{"compound": "K2HOCl", "space_group": "P21/m", "system": "+1% uniaxial strain along [001]", "method": "r2SCAN", "E_strain [meV per atom]": 0.199, "uniaxial tensile stress (negative in compression) [GPa]": 0.309}
{"compound": "Au2Rb3Cs3Br4", "space_group": "C2/m, no. 12", "method": "LDA", "theoretical band-gap energy [eV]": 3.2}
{"compound": "Zn2HgCdS4", "space_group": "R3m, no. 160", "method": "MACE-MPA-0 (machine-learned potential)", "Voigt–Reuss–Hill shear modulus [GPa]": 21.54, "Young's modulus (Voigt–Reuss–Hill average) [GPa]": 57.38, "single-crystal elastic constant C11 [GPa]": 88.89, "single-crystal elastic constant C12 [GPa]": 39.94, "single-crystal elastic constant C13 [GPa]": 36.37, "single-crystal elastic constant C33 [GPa]": 110.5}
{"compound": "Al2Cu2Ag", "space_group": "P3m1, no. 156", "method": "AM05", "DOS within ~0.2 eV of EF [states/eV per atom]": 0.248}
{"compound": "Fr4BiAsP4", "space_group": "Fmm2", "method": "PBEsol", "hole effective mass (harmonic mean over directions) [m_0]": 0.541, "highest zone-center phonon frequency of the computed cell [1/cm]": 490.3}
{"compound": "TaOI3", "space_group": "C2/m, no. 12", "method": "PBEsol", "theoretical band-gap energy [eV]": 1.0}
{"compound": "AlInSe4", "space_group": "C2/m", "method": "HSE06+D3(BJ)", "theoretical band-gap energy [eV]": 1.1}
{"compound": "YAgSe2", "space_group": "P-3m1", "method": "HSE06", "remark": "without LO-TO splitting", "highest-frequency Γ mode without LO–TO splitting [1/cm]": 209}
{"compound": "MgZnO2", "space_group": "P4/mmm", "method": "r2SCAN", "theoretical lowest direct bandgap [eV]": 3.675, "experiment": "MgZnO2 (alloy, P63mc): band gap 4.5 eV (film)"}
{"compound": "PtSnS2Se2", "space_group": "P2/m, no. 10", "method": "rVV10", "highest zone-center phonon frequency of the computed cell [1/cm]": 282.8}
{"compound": "Be4SeTe3", "space_group": "P-4m2, no. 115", "method": "LDA", "lowest q = 0 optical phonon frequency ν_opt (minus sign if imaginary) [1/cm]": 77.58}
{"compound": "GaTa4C2P", "space_group": "P-6m2, no. 187", "method": "PBEsol", "lowest q = 0 optical phonon frequency ν_opt (minus sign if imaginary) [1/cm]": 80.72, "300 K lattice-scattering resistivity in the basal plane [micro-ohm cm]": 14.81, "300 K lattice-scattering resistivity along c [micro-ohm cm]": 56.99, "λep": 0.428, "300 K electron mean free path [nm]": 7.383}
{"compound": "In3GaAs4", "space_group": "P2/m, no. 10", "system": "at 6 GPa", "method": "LDA", "V/N [Å³/atom]": 20}
{"compound": "PbZnCuAgSe4", "space_group": "I-4, no. 82", "method": "HSE12", "remark": "doubtful", "theoretical lowest direct bandgap [eV]": 0.408}
{"compound": "Mo2NbSe2Te4", "space_group": "P3m1, no. 156", "system": "biaxially strained by -4.5% in the (0001) plane", "method": "optB88-vdW", "DOS within ~0.2 eV of EF [states/eV per atom]": 0.395}
{"compound": "Cd2HgZnTe4", "space_group": "Pmm2", "method": "HSE06", "V/N [Å³/atom]": 34}
{"compound": "Ga4Re3MnSi4", "space_group": "I4mm, no. 107", "system": "ε_[110] = +3%, uniaxial", "method": "GAM", "V/N [Å³/atom]": 13}
{"compound": "InIr2Y2", "space_group": "Immm, no. 71", "system": "biaxially strained by +3% in the (100) plane", "method": "HSE06", "remark": "without LO-TO splitting", "highest-frequency Γ mode without LO–TO splitting [1/cm]": 191}
{"compound": "Hf2ZrS6", "space_group": "P-31m", "method": "r2SCAN+D3(BJ)", "D_calc [g/cm^3]": 5.287, "mean nearest-neighbour (NN) spacing [Å]": 2.538, "cell parameter a [Å]": 6.298, "length of lattice vector c [Å]": 5.856, "Hf–neighbour distance averaged over the 6 closest atoms [Å]": 2.535, "Zr–neighbour distance averaged over the 6 closest atoms [Å]": 2.561}
{"compound": "Cd2Ir3Zr2", "space_group": "R-3m, no. 166", "system": "ε_[1-100] = +2.4%, uniaxial", "method": "PET-OMat-S (machine-learned potential)", "E_strain [meV per atom]": 4.311, "uniaxial tensile stress (negative in compression) [GPa]": 2.901}
{"compound": "LaY2Rh3C6", "space_group": "C2", "method": "SG4", "DOS within ~0.4 eV of EF [states/eV per atom]": 0.222}
{"compound": "GaAgSe2", "space_group": "P4_2/m, no. 84", "system": "keeping the AuGaSe2 lattice", "method": "r2SCAN", "remark": "doubtful: two programs disagree under PBEsol", "average of the 2 shortest interatomic distances from the Ag site [Å]": 2.487}
{"compound": "AgTeO", "space_group": "P1, no. 1", "system": "biaxially strained by -3% in the (001) plane", "method": "HSE12", "theoretical lowest direct bandgap [eV]": 1.844}
{"compound": "ZnCdTe2", "space_group": "Pmm2, no. 25", "system": "biaxially strained by -2% in the (001) plane", "method": "r2SCAN", "V/N [Å³/atom]": 31}
{"compound": "Pt3ScLu2Li3Si3", "space_group": "Imm2, no. 44", "method": "PET-OMAD-S (machine-learned potential)", "V/N [Å³/atom]": 15}
{"compound": "Mg2NaKAs2", "space_group": "P4mm, no. 99", "method": "optB88-vdW", "remark": "doubtful", "hole effective mass (harmonic mean over directions) [m_0]": 0.322}
{"compound": "BiLi3Se3S", "space_group": "Cm, no. 8", "method": "PBEsol", "remark": "doubtful", "static dielectric constant": 15}
{"compound": "TiBa2LiO6", "space_group": "Fm-3m, no. 225", "method": "WC", "remark": "doubtful: a missing or small moment may come from starting with too little spin, or none", "magnetic moment [μB per atom]": 0.0}
{"compound": "ReWTeSe3", "space_group": "Pmn2_1, no. 31", "method": "rev-vdW-DF2", "DOS within ~0.4 eV of EF [states/eV per atom]": 0.405}
{"compound": "Ca2RbCl5", "space_group": "Immm, no. 71", "method": "HSE06", "longest Ca bond length in the first coordination shell [Å]": 2.882}
{"compound": "RuSr2H6", "space_group": "Fm-3m, no. 225", "method": "RPA@r2SCAN", "ΔEf [eV per atom]": -0.6}
{"compound": "RhAgCu4", "space_group": "F-43m", "method": "HISS", "theoretical band-gap energy [eV]": 0.0}